Computed values

When Sr₂TaO₄ (I4/mmm) (+3% uniaxial strain along [100]) is calculated with DFT-r2SCAN, the cell parameter along the c axis is 12.56 Å, the theoretical density is 6.688 g/cm^3, the mean nearest-neighbour distance is 2.142 Å, the minimum first-shell coordination distance d_min of O is 2.004 Å, the maximum distance from O to its first-shell neighbors is 2.072 Å and the average transverse strain is -0.565 %. We ran TM on Nb₄Mn₄Ni₄Tl₃Ga (P4̄3m) (remark: not the ground state; doubtful) and found that its V/N is 14.8 A^3/atom. We ran MS0 on Fe6InGa3Al2 (Cm) (remark: doubtful: it includes the strain energy of another functional's geometry) and found that its ΔEf is -0.15 eV atom⁻¹. We ran PET-OMat-S (machine-learned potential) on Mg₂ZrAg (I4/mmm) and found that its G_VRH is 26.99 GPa, its polycrystalline Young's modulus (Hill) is 71.45 GPa, its stiffness matrix element C11 is 130.9 GPa, its stiffness matrix element C12 is 13.37 GPa, its stiffness matrix element C13 is 59.20 GPa and its stiffness matrix element C33 is 82.25 GPa. When D88 pentatitanium trisilicide is calculated with DFT-HSE06, the computed E_gap is 0.00 eV. Measurements on it find a band gap of 0 eV (metallic, no gap). When HfMnIrRh (F4̄3m) is calculated with SOGGA11, the average DOS within approximately ±0.2 eV of the Fermi level is 0.373 states/eV per atom, the ⟨vF⟩ is 3.759 10⁵ m/s, the spin polarisation near the Fermi level is -37.47 %, the G_VRH is 54.67 GPa, the polycrystalline Young's modulus (Hill) is 149.0 GPa and the stiffness matrix element C11 is 214.0 GPa. We ran DFT-PBEsol on CsSnH (P21/m) and found that its cell length a is 5.685 Å, its lattice parameter b is 4.699 Å, its cell parameter along the c axis is 7.763 Å, its theoretical density is 4.329 g/cm^3, its mean nearest-neighbour distance is 2.181 Å and its interaxial angle β in the conventional cell is 110.8 °. We ran DFT-HSE06 on Ta7Pd (Pm-3) and found that its ΔEf is -0.13 eV atom⁻¹. We ran evGW0@PBEsol on RuO4 (C2/c) (at 6 GPa) and found that its computed E_gap is 4.25 eV. We ran DFT-PBEsol on VAg₄ (C2/m) and found that its average Ag-site bond length (12 nearest neighbors) is 2.847 Å. We ran DFT-r2SCAN on TaNbFe₄ (P3̄m1) and found that its average DOS within approximately ±0.4 eV of the Fermi level is 0.898 states/eV per atom, its spin polarisation near the Fermi level is 25.53 % and its maximum site-projected spin moment is 2.566 μB. When Pu₄As₃P (Pm3̄m) (+1% biaxial strain in the (001) plane) is calculated with DFT-PBEsol, the theoretical density is 10.74 g/cm^3, the mean nearest-neighbour distance is 2.856 Å, the minimum first-shell coordination distance d_min of As is 2.856 Å, the maximum distance from As to its first-shell neighbors is 2.888 Å and the out-of-plane strain ε⊥ for the (001) orientation is -0.112 %. We ran SevenNet-0 (machine-learned potential) on Ru₅Al₂ (R3̄m) and found that its ΔEf is -0.21 eV atom⁻¹. When Ca₂Al₂Te₅ (P3̄m1) (-0.8% biaxial strain in the (0001) plane) is calculated with r2SCAN+D3(BJ), the computed E_gap is 0.89 eV. We ran MS0 on ScRhGeAl₄ (P4/mmm) and found that its average DOS within approximately ±0.2 eV of the Fermi level is 0.365 states/eV per atom. We ran rVV10 on C₈H₈BrNO₂ (P2₁) (at 4 GPa) (remark: doubtful: the cell isn't fully relaxed) and found that its V/N is 8.7 A^3/atom. In experiments on C8H8BrNO2 (P21) at ambient pressure, the volume is 10.97 Å³/atom (296 K, diffraction). When Sr2IrPtSi2 (P-4m2) (+1.8% shear strain between [100] and [001]) is calculated with DFT-r2SCAN, the average DOS within approximately ±0.2 eV of the Fermi level is 0.298 states/eV per atom, the E_strain is 0.548 meV per atom and the shear stress τ is 0.411 GPa. When Pt₄In (Imma) is calculated with r2SCAN+rVV10, the V/N is 16.1 A^3/atom. We ran PET-MAD-S 1.6 (machine-learned potential) on Ti₂GaAl₃ (R3̄m) (on the lattice of Hf2GaAl3) and found that its G_VRH is 66.50 GPa, its polycrystalline Young's modulus (Hill) is 155.0 GPa, its stiffness matrix element C11 is 171.2 GPa, its stiffness matrix element C12 is 30.96 GPa, its stiffness matrix element C13 is 33.64 GPa and its stiffness matrix element C33 is 157.0 GPa. We ran DFT-HSE06 on CaAs (P6̄2m) (+0.5% uniaxial strain along [0001]) and found that its computed E_gap is 0.36 eV. We ran MACE-MPA-0 (machine-learned potential) on RbNa₅As₂ (P3m1) and found that its stiffness matrix element C44 is 8.84 GPa, its Poisson's ratio (Hill) is 0.227, its aggregate compressional wave velocity VP is 3.338 km/s, its transverse sound velocity vt of the polycrystalline aggregate is 1.985 km/s and its Debye temperature ΘD from the average sound velocity is 211.8 K. When MgZn₃Se₂Te₂ (Pmm2) is calculated with DFT-PBEsol, the harmonic mean of the directional hole effective masses is 0.264 m₀, the G_VRH is 21.05 GPa, the polycrystalline Young's modulus (Hill) is 55.72 GPa, the Poisson's ratio (Hill) is 0.324 and the aggregate compressional wave velocity VP is 4.007 km/s. When HfTiGe₂O₈ (Imm2) (+1.5% biaxial strain in the (001) plane) is calculated with HSE12s, the computed E_gap is 3.84 eV. We ran DFT-HSE06 on Zn₄Cu₃ (I4/mmm) (remark: doubtful: it relaxed to a cell whose proportions differ from the given one's by over 8%) and found that its average DOS within approximately ±0.2 eV of the Fermi level is 0.191 states/eV per atom.